BaCaF4 in R-3m, +1.5% biaxial strain in the (11-20) plane; MACE-MPA-0 (machine-learned potential); mean atomic volume 18 Å³/atom
ZnPbSSe in P6̄m2; rev-vdW-DF2 (remark: doubtful); D(E) averaged from about 0.2 eV below to about 0.2 eV above EF 0.306 states/eV per atom
ordered ZnSe₀.₂₅Te₀.₇₅ in Pm; MACE-MPA-0+D3(BJ) (machine-learned potential) (remark: without LO-TO splitting); highest optical phonon frequency at Γ 204 cm-1
ordered Ba₀.₅Ca₀.₅H₂ in Pmn2₁; DFT (PBEsol); shear sound speed (polycrystalline) 2.353 km s⁻¹; ΘD (elastic) 320.1 K
ordered WS₀.₇₅Se₁.₂₅ in P3m1, 10% unlike-species pairs, P3m1 ordering; r2SCAN meta-GGA (remark: doubtful: it includes the strain energy of another functional's geometry); ΔE relative to the P3m1 ordered structure (30% unlike pairs) 2.801 meV/atom
51R-silicon carbide in R3m; PET-MAD-S 1.6 (machine-learned potential); mean atomic volume 10 Å³/atom; vs measured: volume 10.34 Å³/atom (51-layer polytype, diffraction)
sillimanite (Al₂SiO₅) in Pnma; DFT (PBE); mean atomic volume 11 Å³/atom; vs measured: volume 10.35 Å³/atom (diffraction)
SnAgN in P6₃mc; DFT (PBEsol); formation energy 0.4 eV atom⁻¹
YScBN3 in Pm; MACE-MPA-0 (machine-learned potential) (remark: doubtful: it relaxed to a cell whose proportions differ from the given one's by over 8%); mean atomic volume 13 Å³/atom
SnCdO₂ in P4/nmm; PBE+D3(BJ); mean atomic volume 16 Å³/atom
Na₆GeS in P6̄m2; DFT (PBE); calculated bandgap energy 0.0 eV
AlGaO₃ in Pmn2₁, (001) biaxial strain, ε = -1%; DFT-LDA (remark: doubtful); direction-averaged hole mass mh (harmonic mean) 2.290 m_e
SnGe3Se4 in Pm, +2.25% shear strain between [010] and [001]; rev-vdW-DF2; calculated bandgap energy 0.6 eV
ordered In₀.₅Sc₀.₅N in P3m1, constrained to the InAlN₂ lattice; DFT (PBEsol); lowest optical phonon frequency at Γ (imaginary shown as negative) 79.76 cm-1; mean electronic dielectric constant ε∞ 6.494
ordered W₀.₅Mo₀.₅Te₂ in Pm; DFT-LDA (remark: doubtful: it includes the strain energy of another functional's geometry); formation energy -0.1 eV atom⁻¹
ordered Ba₀.₅Ca₀.₅NbO₃ in Fm3̄m, constrained to the BaSrNb₂O₆ lattice; vdW-DF-cx; bulk modulus K 177 GPa
Ga₃LiNa₂S₃Se₃ in P31m, 67% unlike-species pairs, P31m ordering; DFT (PBE); mean atomic volume 20 Å³/atom
BaCr2SnO6 in P4/mmm, on the lattice of BaTi2SnO6; DFT (PBEsol); mean nearest-neighbour distance 2.115 Å; average of the 6 shortest interatomic distances from the Cr site 1.969 Å
CoPdO₂ delafossite, ε_[11̄00] = -4.5%, uniaxial; DFT (PBEsol); mean atomic volume 10 Å³/atom
ScTlK₂Br₆ in Fm3̄m, at a pressure of 8 GPa; r2SCAN meta-GGA; calculated bandgap energy 2.0 eV
Mo3SnS8 in Pmm2; GFN1-xTB (tight binding) (remark: doubtful: it relaxed to a cell whose proportions differ from the given one's by over 8%; without LO-TO splitting); highest optical phonon frequency at Γ 395 cm-1
AlSc₂N₃ in P3̄m1; HSE06 hybrid DFT; calculated smallest direct gap 3.059 eV
TlNaTe₂ in I4̄m2; r2SCAN meta-GGA; formation energy -0.4 eV atom⁻¹
W3Ag in Cmmm, at 1.5 GPa; DFT (PBEsol); d_max from W to its first coordination shell 3.207 Å; (V − V0)/V0 -0.597 %
CuMnSb in I-4m2, +2% biaxial strain in the (001) plane; DFT (PBE); net magnetic moment μ 0.0 Bohr magnetons per atom
In₆TeSe₂S₃ in Cm; PBE+D3(BJ); unit-cell edge length a 6.945 Å; b 12.03 Å; c 8.590 Å; mass density 5.143 g/cm^3; mean nearest-neighbour distance 2.617 Å; interaxial angle β in the conventional cell 105.5 degrees
Ir2Pd in I4/mmm, -1.5% uniaxial strain along [001]; DFT (PBE); lowest optical phonon frequency at Γ (imaginary shown as negative) 124.8 cm-1
aluminium iodide (AlI₃), nanosheet, isotropic in-plane strain of +3%; PET-MAD-S 1.6 (machine-learned potential); strain-induced change in total energy 10.45 meV/atom; average in-plane stress (tensile positive) 0.992 N/m
Li2PbMgP2O8 in P-3, +1.6% uniaxial strain along [11-20]; CHGNet 0.3.0 (machine-learned potential); strain-induced change in total energy 0.774 meV/atom; applied uniaxial stress (σ > 0 for tension) 1.289 GPa
ordered In₀.₅Al₀.₅As₀.₂₅Sb₀.₇₅ in Pmm2; DFT (PBEsol); formation energy -0.1 eV atom⁻¹
PbCaTe₂ in P4/mmm, (001) biaxial strain, ε = +1.6%; DFT (PBE); electron band mass 0.14 m_e
AlB₄N₅ in R3m, (101̄0) biaxial strain, ε = +1%; DFT (PBEsol); direction-averaged hole mass mh (harmonic mean) 0.946 m_e; strain-induced change in total energy 3.245 meV/atom; direction-averaged in-plane stress σip (positive for tension) 7.926 GPa